Calculated properties

formula, symmetry, case, expt., theory, remark, result
intermetallic MgHfIrTl, F4̄3m, -, -, TM, -, ΔHf -0.22 eV/atom
MgCu2Ga, P4/mmm, -, -, vdW-DF-cx, -, frequency of the lowest Γ-point optical mode (negative values denote imaginary frequencies) 79.66 cm-1
YAuGe (yttrium gold germanide), P6₃mc, -, volume = 20.52 Å³/atom (diffraction), PBEsol, -, cell volume per atom 20.3 Å3/atom
Hf₂Ge (hafnium germanide), I4/mcm, -, -, PET-MAD-S 1.6 (machine-learned potential), without LO-TO splitting, highest phonon wavenumber at q = 0 (without LO–TO splitting) 234 cm-1
ordered Cd₀.₅Zn₀.₅PbAs₂, I4̄, in the unit cell of MgZnPb₂As₄, -, r2SCAN, -, density of states within about 0.2 eV of the Fermi energy 0.040 states/eV per atom
intermetallic ZrCuIn, P6₃mc, -, -, HSEsol, -, frequency of the lowest Γ-point optical mode (negative values denote imaginary frequencies) 108.7 cm-1
TiPtS2Se2, P-3m1, at 4.5 GPa, -, r2SCAN+D3(BJ), -, frequency of the lowest Γ-point optical mode (negative values denote imaginary frequencies) 50.61 cm-1
Ti₂VSi₃ (titanium vanadium silicide), Amm2, (100)-plane biaxial strain: +0.8%, -, LDA, -, theoretical E_gap 0.00 eV
intermetallic RuCuAl₂, Fm3̄m, -, -, optB88-vdW, -, density of states within about 0.2 eV of the Fermi energy 0.413 states/eV per atom; Fermi velocity averaged over the Fermi surface 6.784 10⁵ m/s
FeB (iron boride), P6̄m2, (112̄0)-plane biaxial strain: +1.5%, "unstrained FeB (Pnma): volume = 8.23 Å³/atom (300 K, diffraction)", HSE06, -, cell volume per atom 8.0 Å3/atom
intermetallic BaSrCa₂Cu, P4/mmm, -, -, rMS-RPBEl, -, cell volume per atom 44.6 Å3/atom
ordered Sr₀.₂₅Ca₀.₇₅NiC, I4̄2m, -, -, HSE06, -, theoretical E_gap 0.00 eV
Sc₂C (scandium carbide), P3̄m1, (0001)-plane biaxial strain: -0.5%, -, LDA, -, density of states within about 0.2 eV of the Fermi energy 0.936 states/eV per atom; Fermi velocity averaged over the Fermi surface 2.065 10⁵ m/s
SrCaMgAsSb, Cmc2₁, -, -, PBEsol, -, cell volume per atom 28.7 Å3/atom
layered hexagonal MgMoN₂, -, (101̄0)-plane biaxial strain: +1.5%, "unstrained MgMoN2 (P63/mmc): volume = 9.68 Å³/atom (298 K, diffraction)", vdW-DF3-opt1, -, cell volume per atom 9.8 Å3/atom
Li₂CaSe₂ (lithium calcium selenide), P3̄m1, -, -, PBEsol+D3(BJ), -, direction-averaged hole mass mh (harmonic mean) 0.476 mₑ
Ga₂B₂AsSb₃, R3m, -, -, HSE06, -, theoretical Eg (direct) 0.475 eV
monoclinic Cu₂SiS₃, -, uniaxially strained by +2.4% along [001], -, r2SCAN, -, frequency of the lowest Γ-point optical mode (negative values denote imaginary frequencies) 72.27 cm-1; ⟨ε∞⟩ 8.080; mean long-wavelength refractive index 2.843
Ca₂TaNO₃, Cmcm, -, -, r2SCAN, without LO-TO splitting, highest phonon wavenumber at q = 0 (without LO–TO splitting) 1028 cm-1
BaPdO3, P63mc, -, -, HSE06, -, theoretical Eg (direct) 3.542 eV
SrMgAl4, P6/mmm, +1% uniaxial strain along [11-20], -, mBEEF, -, density of states within about 0.2 eV of the Fermi energy 0.403 states/eV per atom
BiCuO2, P63/mmc, -, -, PBEsol, -, theoretical E_gap 0.28 eV
B31 NiSi, -, "[100] axis strained by +2%, remaining dimensions unchanged", "NiSi (Pnma): highest zone-centre phonon = 398 cm⁻¹ (film, Raman scattering at room temperature)", r2SCAN, without LO-TO splitting, highest phonon wavenumber at q = 0 (without LO–TO splitting) 404 cm-1
intermetallic IrCuMg₄, P4/mmm, in the unit cell of IrCuIn₄, -, PBEsol, -, c-axis resistivity–mean free path product 14.65 10⁻¹⁶ Ω m²
Ba₄Zr₃O₁₀ (barium zirconium oxide), I4/mmm, -, -, r2SCAN+rVV10, doubtful, direction-averaged hole mass mh (harmonic mean) 1.475 mₑ
intermetallic NbIr₇, Fm3̄m, -, -, OFR2, -, density of states within about 0.2 eV of the Fermi energy 0.803 states/eV per atom
PbSnSSe, P2/m, -, -, r2SCAN, -, average distance d_avg from Pb to the 6 nearest atoms 3.034 Å
GaSb (gallium antimonide), R3̄m, -, -, BEEF-vdW, -, density of states within about 0.2 eV of the Fermi energy 0.049 states/eV per atom
intermetallic Y₂ZnIn, P4/mmm, uniaxially strained by -2.4% along [001], -, LAK, -, cell volume per atom 25.6 Å3/atom
TiZn₂Si (titanium zinc silicide), P4/mmm, "+2% biaxial strain in (001), no Poisson relaxation", -, HSE06, -, theoretical E_gap 0.00 eV
intermetallic CaAg₅Ga, I4̄m2, -, -, LAK, -, cell volume per atom 21.0 Å3/atom
ordered In₀.₅Ga₀.₅Sb₀.₇₅As₀.₂₅, P3m1, (0001)-plane biaxial strain: -3%, -, r2SCAN, -, perpendicular strain ε⊥ along the (0001) normal 1.409 %